Compound; Space group; Method; Calculated direct gap Eg,dir [eV]; measured
alpha-quartz SiO2; P3_221; PW91; 6.063; SiO2 (P42/mnm): optical gap = 8.75 eV (single crystal, 290 K, optical absorption threshold)